DFT results

cubic AlLaO3 (No. 221), under biaxial strain of -1% in the (001) plane
functional: PET-OMat-S (machine-learned potential)
atomic volume: 10.9 Å3/atom
experiment: unstrained AlLaO3 (Pm-3m): volume = 11.08 Å³/atom (diffraction)

rhombohedral Co3TeO6 (No. 146)
functional: PBEsol
remark: not the ground state
atomic volume: 10.5 Å3/atom
experiment: Co3TeO6 (C2/c): volume = 11.28 Å³/atom (292 K, diffraction)

rhombohedral Ga3AlO6 (No. 146), under biaxial strain of +3% in the (0001) plane
functional: LDA
atomic volume: 9.6 Å3/atom

PX-phase TiPbO3
functional: PBE+U
atomic volume: 15.6 Å3/atom
experiment: volume = 14.65 Å³/atom (293 K, diffraction)

tetragonal RuZrSr2O6 (No. 87)
functional: PBE
atomic volume: 13.3 Å3/atom

rhombohedral NbTaLiNaO6 (No. 146)
functional: MACE-MPA-0 (machine-learned potential)
atomic volume: 11.8 Å3/atom

Na5LiSe6 (P-62m), +0.8% uniaxial strain along [001]
functional: PET-MAD-S 1.6 (machine-learned potential)
atomic volume: 25.2 Å3/atom

cubic PbNa2ClF6 (No. 225)
functional: PET-MAD-S 1.6 (machine-learned potential)
atomic volume: 21.2 Å3/atom

layered perovskite TiLaLiO4
functional: PBE+D3(BJ)
atomic volume: 12.2 Å3/atom
experiment: volume = 12.28 Å³/atom (diffraction)

orthorhombic Zr3N2O3 (No. 36)
functional: PBE
atomic volume: 14.4 Å3/atom

cubic Cd2RbCsF6 (No. 225), -1% strain applied along the [111] axis
functional: PBE
atomic volume: 18.6 Å3/atom

rhombohedral AlGaPSb (No. 160), under biaxial strain of -0.75% in the (0001) plane
functional: MACE-MPA-0 (machine-learned potential)
atomic volume: 24.9 Å3/atom

orthorhombic GaIn2As3 (No. 44)
functional: PBE
atomic volume: 27.8 Å3/atom

YPtBi (P42/mmc)
functional: PBEsol
atomic volume: 25.4 Å3/atom

TaW3S8 (Pmm2)
functional: GFN1-xTB (tight binding)
atomic volume: 16.8 Å3/atom

monoclinic VCrS4 (No. 10), under biaxial strain of +2% in the (001) plane
functional: PBE+D3(BJ)
atomic volume: 16.4 Å3/atom

hexagonal Be (No. 194), under 8 GPa
functional: PBEsol
atomic volume: 7.4 Å3/atom
experiment: Be (P63/mmc) at ambient pressure: volume = 8.11 Å³/atom (diffraction)

hexagonal GaAuO2 (No. 194)
functional: SevenNet-0 (machine-learned potential)
atomic volume: 12.6 Å3/atom

monoclinic ZrO2 (P21/c)
functional: r2SCAN
atomic volume: 11.8 Å3/atom
experiment: volume = 11.74 Å³/atom (diffraction)

tetragonal NiPt2Fe6Mn (No. 99)
functional: PBEsol
remark: doubtful
atomic volume: 11.9 Å3/atom

tetragonal Si3Sn (No. 115), under biaxial strain of -0.8% in the (001) plane
functional: MACE-MPA-0 (machine-learned potential)
atomic volume: 23.8 Å3/atom

Sn3GeSe8 (P2/m)
functional: PET-MAD-S 1.6+D3(BJ) (machine-learned potential)
atomic volume: 25.3 Å3/atom

cubic perovskite SnSrO3
functional: PBEsol
atomic volume: 13.4 Å3/atom
experiment: SnSrO3 (Pnma): volume = 13.07 Å³/atom (diffraction)

tetragonal MoReO6 (No. 123)
functional: PBEsol
atomic volume: 13.4 Å3/atom

AlB2-type TiB2
functional: RPBE
atomic volume: 8.7 Å3/atom
experiment: volume = 8.59 Å³/atom (diffraction)

MoCrSi2 (P21), -0.8% biaxial strain in the (001) plane
functional: PBEsol
atomic volume: 12.9 Å3/atom

tetragonal Ca2H2ClBr (No. 99), under biaxial strain of -1% in the (001) plane
functional: r²SCAN+D3(BJ)
atomic volume: 17.6 Å3/atom

RuPtNiSi6 (P3m1)
functional: vdW-DF-C09
atomic volume: 14.9 Å3/atom

PbCdTe2 (R-3m), -0.5% biaxial strain in the (0001) plane
functional: PBE
atomic volume: 31.5 Å3/atom

vacancy-ordered double perovskite Cs2TeCl6 (No. 225), under biaxial strain of +2% in the (001) plane
functional: PBEsol
atomic volume: 32.2 Å3/atom
experiment: unstrained Cs2TeCl6 (Fm-3m): volume = 31.69 Å³/atom (diffraction)

trigonal Pt2S2SeTe (No. 156)
functional: PBE+D3(BJ)
atomic volume: 20.0 Å3/atom

monoclinic AlGa5As6 (No. 8)
functional: SevenNet-0 (machine-learned potential)
atomic volume: 23.7 Å3/atom